Computed values

Calculations on Ca2 Li4 Mg1 N6 Si2 (space group No. 12) with HLE16 yield a calculated maximum gap around the Fermi energy of 4.003 eV and a calculated electronic gap between occupied and empty levels of 4.003 eV.
Calculations on As substituting for Se in CsNa2SbSe4 (space group I-42m) (1 in 16) with HISS yield a calculated maximum gap around the Fermi energy of 1.741 eV, a calculated electronic gap between occupied and empty levels of 1.741 eV, a total spin magnetic moment of the cell of 1 Bohr magnetons and a highest spin magnetic moment among all atomic sites of 0.489 Bohr magnetons.
Calculations on the S(Te) (q = 0) defect (site 4 of 4) in Hf4 S1 Se3 Te4 (space group No. 6) (24-atom cell) with PBE0+SOC yield a calculated maximum gap around the Fermi energy of 0.645 eV and a calculated electronic gap between occupied and empty levels of 0.645 eV.
Calculations on At2 H4 Mg1 O2 (space group No. 12) with DFT-HSE06 yield a calculated maximum gap around the Fermi energy of 3.659 eV and a calculated electronic gap between occupied and empty levels of 3.659 eV.
With DFT-HSE06, we obtain for the P(As) defect (site 1 of 7) in Al7 As7 In1 Sb1 (space group No. 8) (1 in 21) a calculated maximum gap around the Fermi energy of 1.782 eV and a calculated electronic gap between occupied and empty levels of 1.782 eV.
With DFT-PBEsol, we obtain for Sb substituting for Se (next to 1 Cd, 1 Mg and 2 Zn) in MgCdZn2Se4 (space group Cm) (1 in 16) (remark: doubtful: it relaxed to a cell whose proportions differ from the given one's by over 8%) a calculated maximum gap around the Fermi energy of 0.722 eV and a calculated electronic gap between occupied and empty levels of 0.024 eV.
With HSE12s, we obtain for a neutral H vacancy in SrPtH4 (space group Immm) (36-atom cell) a calculated maximum gap around the Fermi energy of 1.377 eV, a calculated electronic gap between occupied and empty levels of 0.840 eV and a highest spin magnetic moment among all atomic sites of 0.343 Bohr magnetons.
With DFT-PBEsol, we obtain for a neutral Hf-on-Pb antisite in Sc2PbHfO6 (space group R3) (40-atom cell) a calculated maximum gap around the Fermi energy of 3.045 eV and a calculated electronic gap between occupied and empty levels of 0.251 eV.
With DD-r2SCANH, we obtain for the Sn(Hg) (q = 0) defect in Ba1 Hg1 S4 Sn1 (space group No. 40) (28-atom cell) a calculated maximum gap around the Fermi energy of 2.456 eV and a calculated electronic gap between occupied and empty levels of 2.456 eV. Experimentally, undoped Ba1 Hg1 S4 Sn1 (Ama2) has a band gap of 2.77 eV (powder).
With DFT-HSE06, we obtain for the S(Te) defect in stannite-type Cu2CdSnTe4 (12.5% S) (remark: doubtful) a calculated maximum gap around the Fermi energy of 0.449 eV.
Calculations on Ca1 O4 Te1 (space group No. 60) with optB88-vdW yield a calculated maximum gap around the Fermi energy of 2.538 eV and a calculated electronic gap between occupied and empty levels of 2.538 eV.
With ωB97X, we obtain for orthorhombic perovskite SrZrO3 (space group No. 62) a calculated maximum gap around the Fermi energy of 10.51 eV and a calculated electronic gap between occupied and empty levels of 10.51 eV.
Calculations on the V(Cu) (q = 0) defect in C2 Cu1 Rb1 (space group No. 131) (32-atom cell) with r2SCAN+D3(BJ)-ATM yield a calculated maximum gap around the Fermi energy of 1.996 eV and a calculated electronic gap between occupied and empty levels of 0.000 eV.
Calculations on As2 Be3 Cd12 Se13 (space group No. 1) (close pair) with HSE12 yield a calculated maximum gap around the Fermi energy of 1.910 eV and a calculated electronic gap between occupied and empty levels of 1.910 eV.
With r2SCAN+D3(BJ)-ATM, we obtain for La1 N2 O1 Ta1 (space group No. 42) a calculated maximum gap around the Fermi energy of 1.180 eV and a calculated electronic gap between occupied and empty levels of 1.180 eV. In experiments on La1 N2 O1 Ta1 (C2/m), the band gap is 1.99 eV (powder, diffuse reflectance).
With HSEsol, we obtain for In substituting for Fe in rhombohedral BiFeO3 (space group R3c) (1 in 8) a calculated maximum gap around the Fermi energy of 3.411 eV, a calculated electronic gap between occupied and empty levels of 3.411 eV, a total spin magnetic moment of the cell of 5 Bohr magnetons and a highest spin magnetic moment among all atomic sites of 4.052 Bohr magnetons.
Calculations on the Mn(Si) defect in C1 N4 Si2 (space group No. 41) (12.5% Mn) with AK13 (remark: doubtful) yield a calculated maximum gap around the Fermi energy of 1.729 eV.
Calculations on a neutral S vacancy (next to 1 Cd and 3 Zn) in CdZn2S3 (space group Imm2) (30-atom cell) with DFT-PBEsol yield a calculated maximum gap around the Fermi energy of 1.881 eV and a calculated electronic gap between occupied and empty levels of 1.881 eV.
With DFT-PBEsol, we obtain for the Bi(Sb) defect in Cs1 Li2 Sb1 (space group No. 59) (1 in 8) a calculated maximum gap around the Fermi energy of 0.815 eV and a calculated electronic gap between occupied and empty levels of 0.815 eV.
Calculations on Sr4CaO5 (space group I4/m) with AM05 yield a calculated maximum gap around the Fermi energy of 3.322 eV and a calculated electronic gap between occupied and empty levels of 3.322 eV.
With DFT-HSE06, we obtain for Gd substituting for Zr in monoclinic ZrO2 (space group P21/c) (1 in 8) a calculated maximum gap around the Fermi energy of 4.529 eV, a calculated electronic gap between occupied and empty levels of 0.000 eV, a total spin magnetic moment of the cell of 6 Bohr magnetons and a highest spin magnetic moment among all atomic sites of 6.896 Bohr magnetons. Experiment gives undoped ZrO2 (P21/c) a band gap of 5.5 eV.
With HISS+SOC, we obtain for Ag1 Hg1 I1 S1 (space group No. 19) a calculated maximum gap around the Fermi energy of 2.917 eV and a calculated electronic gap between occupied and empty levels of 2.917 eV.
With r2SCAN+D3(BJ), we obtain for P substituting for S (site 4 of 4) in ZrSn3S8 (space group P-3m1) (1 in 24) a calculated maximum gap around the Fermi energy of 0.556 eV and a calculated electronic gap between occupied and empty levels of 0.556 eV.
With DFT-HSE06, we obtain for the Sn(Ta) defect in monoclinic LaTaO4 (25% Sn) a calculated maximum gap around the Fermi energy of 3.579 eV, a calculated electronic gap between occupied and empty levels of 1.688 eV, a total spin magnetic moment of the cell of 1 Bohr magnetons and a highest spin magnetic moment among all atomic sites of 0.788 Bohr magnetons.
With DFT-r2SCAN, we obtain for a neutral Al vacancy in In3AlP4 (space group I-42m) (32-atom cell) a calculated maximum gap around the Fermi energy of 1.397 eV and a calculated electronic gap between occupied and empty levels of 0.000 eV. Experiment gives In3AlP4 (alloy, P63mc) a band gap of 2.05 eV (nanostructure, 300 K, cathodoluminescence).
Calculations on Al2 B1 In1 P4 (space group No. 5) with DFT-HSE06 yield a calculated maximum gap around the Fermi energy of 1.230 eV and a calculated electronic gap between occupied and empty levels of 1.230 eV.
Calculations on the V(Cd) (q = 0) defect (next to 3 S and 1 Se) in Cd3 S1 Se4 Zn2 (space group No. 8) (30-atom cell) with DFT-HSE06 (remark: doubtful: the moment doesn't fit the electron count, so bands are partly filled on this k-mesh) yield a calculated maximum gap around the Fermi energy of 1.494 eV, a calculated electronic gap between occupied and empty levels of 0.000 eV, a total spin magnetic moment of the cell of 1 Bohr magnetons and a highest spin magnetic moment among all atomic sites of 0.479 Bohr magnetons.
With PBE0, we obtain for O11 Sn4 Sr4 (space group No. 6) (remark: doubtful) a calculated maximum gap around the Fermi energy of 1.378 eV.
Calculations on As1 Ga4 N1 P2 (space group No. 115) with SCAN+rVV10 yield a calculated maximum gap around the Fermi energy of 0.523 eV and a calculated electronic gap between occupied and empty levels of 0.523 eV.
Calculations on vanadium incorporated on the Cd sublattice in stannite-type Cu2CdSiTe4 (1 in 4) with DD-r2SCANH (remark: doubtful: the run may have ended in a false, metastable or unconverged electronic or spin state) yield a calculated maximum gap around the Fermi energy of 0.364 eV and a calculated electronic gap between occupied and empty levels of 0.000 eV.
With DFT-HSE06, we obtain for the Hg(Ga) defect (next to 4 As) in As3 Ga2 In2 Sb1 (space group No. 25) (1 in 8) a calculated maximum gap around the Fermi energy of 0.307 eV and a calculated electronic gap between occupied and empty levels of 0.000 eV.
With DFT-HSE06, we obtain for the Hg(In) defect (site 1 of 5) in Al1 Ga2 In5 N8 (space group No. 156) (1 in 20) (remark: doubtful: the k-mesh, or the interpolation on it, may be too coarse) a calculated maximum gap around the Fermi energy of 0.897 eV.